NaYSn₂O₆ in #14, spin-restricted
functional: r²SCAN+U
calculated Eg: 2.7 eV

TbRuCu in #74
functional: r²SCAN+rVV10
remark: 4f moments left out
net magnetic moment μ: 0.0 μB per atom

Pt₄Cu₃Sn in #139
functional: r2SCAN meta-GGA
mass density: 15.70 g cm⁻³
decomposition energy ΔEd (compound minus competing phases): -8 meV/atom
energy of cohesion: 5.01 eV/atom
DOS(EF): 0.34 per eV per atom

Pb₈Zr₇SnO₂₄ in #221
functional: r²SCANh
mass density: 8.19 g cm⁻³
decomposition energy ΔEd (compound minus competing phases): 96 meV/atom

BiGaO₄ in #65
functional: r2SCAN meta-GGA
G: 82 GPa
Young's modulus (Y): 215 GPa

chalcopyrite BeSiAs₂
functional: HSE06 with spin-orbit coupling where it matters, at 300 K
HSE06 hole DOS mass: 0.61 mₑ

pyrite-type GeN2 in Pa-3, Ir on Ge's site
functional: r²SCAN, against HSE06's band edges
donor ionisation energy (EC − ED): 3.53 eV
acceptor transition level relative to the valence band maximum: 0.96 eV
deepest defect level measured from the nearest band edge: 0.96 eV

(211)-oriented CaMgGeO₄ surface in #62
functional: r2SCAN meta-GGA
specific surface energy: 1.3 J/m^2

W4Mo in I4/m, (100) surface
functional: r2SCAN meta-GGA
specific surface energy: 3.8 J/m^2

Ti₃PtC in #63
functional: r2SCAN meta-GGA
G: 86 GPa
Young's modulus (Y): 225 GPa

bismuth tantalate in #52, substitutional zirconium impurity at the tantalum site (Zr_Ta)
functional: the study of a defect (r²SCAN, against HSE06's band edges)
formation energy of the dopant with the Fermi level at midgap: 0.18 eV

ZnZr8N4 in I4/m, dilute Pb solute
functional: r2SCAN meta-GGA
lead heat of solution: -1.34 eV
Pb solution enthalpy at saturation: -0.64 eV
lattice volume change per dissolved lead atom: 4.3 Å^3

BaPdGe in #198
functional: r2SCAN meta-GGA
volume per atom: 26 Å³/atom

Sc3Hf5N8 in R-3m, ion: Cu, by: interstitial, directions: 1
functional: a search for hops corrected in HSE06 (with a learned potential, which alone relaxed some or all structures)
remark: here with no correction for the supercell's size
copper interstitial migration energy along the most favorable pathway (HSE06): 1.55 eV

Pd₃Au₅ in #65
functional: r2SCAN meta-GGA
bulk elastic modulus: 165 GPa

In2SbAs in I-42d
functional: r²SCAN+rVV10
net magnetic moment μ: 0.0 μB per atom

Ca₂Pt₂Sn in #15
functional: r²SCAN+rVV10
mass density: 8.78 g cm⁻³
decomposition energy ΔEd (compound minus competing phases): -34 meV/atom
energy of cohesion: 5.03 eV/atom
DOS(EF): 0.50 per eV per atom

AgHC2O2 in P21/c, (010) surface, slab: large
functional: the study of adsorption in HSE06 (starting from r²SCAN+rVV10's structures)
ΔE_ads(CO) at the HSE06 level: -0.24 eV

BaFe₂Al₉ in #191
functional: r2SCAN meta-GGA
bulk elastic modulus: 79 GPa
measured: bulk modulus 75 GPa (295 K, synchrotron powder XRD to 7 GPa)

(111)-oriented barium copper sulfur fluoride surface in #129
functional: r²SCAN+rVV10
specific surface energy: 0.7 J/m^2

Bf-titanium monoboride, spin-restricted
functional: r²SCAN+rVV10
mass density: 4.63 g cm⁻³
energy of cohesion: 6.51 eV/atom
DOS(EF): 0.459 per eV per atom
measured: TiB (Pnma): density 4.52 g/cm³, cohesive energy 279 kcal/mol (298 K)

Sr₆SnO₈ in #225
functional: HSE06 hybrid DFT
volume per atom: 17 Å³/atom

Cs₂CaSe₂ in #72
functional: r²SCAN+rVV10
volume per atom: 41 Å³/atom

calcium monohydride in #166
functional: rev-vdW-DF2
volume per atom: 20 Å³/atom

GdYGa2O6 in Pmc21
functional: r2SCAN meta-GGA
volume per atom: 11 Å³/atom

Li₆Mn₂O₇ in #15
functional: r²SCAN+U
G: 93 GPa
Young's modulus (Y): 224 GPa

tantalum diselenide in #194
functional: vdW-DF-cx
net magnetic moment μ: 0.0 μB per atom

lithium monosilicide in #88
functional: r2SCAN meta-GGA
bulk elastic modulus: 56 GPa

ZnHfN₂ in #156
functional: r²SCAN+rVV10
G: 93 GPa
Young's modulus (Y): 243 GPa

La₂MnSb₄ in #115
functional: r²SCAN+rVV10
mass density: 6.68 g cm⁻³
decomposition energy ΔEd (compound minus competing phases): 36 meV/atom
energy of cohesion: 4.22 eV/atom
DOS(EF): 0.33 per eV per atom

Tl₂ZrO₃ in #11
functional: r2SCAN meta-GGA
energy separation between the CBM and the opposite-spin conduction band edge: 0.00 eV
energy of the next band above the CBM at the same k-point, relative to the CBM: 0.05 eV
minimum splitting between the top two valence bands near the VBM: 0.48 eV
mh* along the lightest direction: 0.43 mₑ
mh* along the heaviest direction: 3.62 mₑ
energy separation between the VBM and the opposite-spin valence band edge: 0.00 eV

ordered Ga₀.₂Al₀.₈Sb in #44
functional: HSE06 hybrid DFT
calculated smallest valence-to-conduction band separation at the same k-point: 1.81 eV
bandgap calculated with spin–orbit coupling (SOC): 1.35 eV
measured: Ga0.2Al0.8Sb (alloy, F-43m): band gap 1.49 eV (300 K, cast ingot, p-type 8.6e17 to 2.8e18 cm-3, optical)